crystal & space group & system & experiment & method & volume [A^3/atom] \\
\hline
indium & I-43d & -1% biaxial strain in the (001) plane & unstrained In (I4/mmm): volume 26.02 Å³/atom (diffraction) & LDA & 24.8 \\
silver selenide & Fm-3m & -1.2% biaxial strain in the (001) plane & unstrained Ag2Se (P212121): volume 19.80 Å³/atom (diffraction) & PBE+D3(BJ) & 21.1 \\
nickel sulfate & Cmcm & - & volume 10.68 Å³/atom (diffraction) & PBE+U & 11.1 \\
Pb2ZrTiO6 & P4/mmm & - & - & SevenNet-0 (machine-learned potential) & 13.8 \\
Zn$_{3}$MgO$_{4}$ & Cm & - & - & PBE & 12.3 \\
Ni$_{7}$FeCo$_{6}$ & P4/mmm & - & - & MEAM (force field) & 11.2 \\
Ag2PbO2 & C2/c & - & volume 17.34 Å³/atom (diffraction) & vdW-DF2 & 21.0 \\
GeSiN2O & P21 & +1.5% biaxial strain in the (010) plane & - & PBEsol & 13.2 \\